{"formula": "YCuTe2", "sg": "P3m1", "xc": "PET-OMat-S (machine-learned potential)", "volume per atom [A^3/atom]": 28.5}
{"formula": "NaLiH2", "sg": "P4/mmm", "xc": "vdW-DF-cx", "volume per atom [A^3/atom]": 11.6}
{"formula": "In2AlP2As", "sg": "P3m1", "xc": "PBE", "volume per atom [A^3/atom]": 25.4}
{"formula": "Zr2NbC2N", "sg": "#164", "xc": "PET-OMAD-S (machine-learned potential)", "volume per atom [A^3/atom]": 11.8}
{"formula": "rock-salt columbium carbide", "xc": "PBEsol", "volume per atom [A^3/atom]": 11.0, "measured": "volume = 11.16 Å³/atom (diffraction)"}
{"formula": "BeSiAs2", "sg": "R3m", "xc": "SevenNet-l3i5 (machine-learned potential)", "volume per atom [A^3/atom]": 19.5}
{"formula": "Sc4O3S3", "sg": "#155", "xc": "SevenNet-l3i5 (machine-learned potential)", "volume per atom [A^3/atom]": 16.1}
{"formula": "LiCaHSiO4", "sg": "#4", "xc": "MACE-MPA-0+D3(BJ) (machine-learned potential)", "volume per atom [A^3/atom]": 10.8}
{"formula": "Sr2CaHg3", "sg": "#164", "xc": "PBEsol", "volume per atom [A^3/atom]": 28.8}
{"formula": "In3Al3AsP2Bi3", "sg": "#8", "xc": "PET-OMat-S+D3(BJ) (machine-learned potential)", "volume per atom [A^3/atom]": 29.2}
{"formula": "niobium monoarsenide", "sg": "#109", "xc": "PBEsol", "volume per atom [A^3/atom]": 17.1, "measured": "volume = 17.39 Å³/atom (diffraction)"}
{"formula": "Be2PI", "sg": "#160", "xc": "r2SCAN+D3(BJ)-ATM", "volume per atom [A^3/atom]": 20.7}
{"formula": "Heusler LiIrGa2", "xc": "r²SCAN", "volume per atom [A^3/atom]": 13.7, "measured": "volume = 13.53 Å³/atom (diffraction)"}
{"formula": "cesium trichlorochromate(II)", "sg": "#12", "xc": "SevenNet-l3i5 (machine-learned potential)", "remark": "not the ground state", "volume per atom [A^3/atom]": 30.2, "measured": "CsCrCl3 (P63mc): volume = 28.38 Å³/atom (diffraction)"}
{"formula": "CdHgSTe", "sg": "#156", "xc": "PET-OMAD-S+D3(BJ) (machine-learned potential)", "volume per atom [A^3/atom]": 28.5}
{"formula": "CsMn2P2", "sg": "I4/mmm", "xc": "MACE-MPA-0 (machine-learned potential)", "volume per atom [A^3/atom]": 21.5, "measured": "volume = 23.87 Å³/atom (diffraction)"}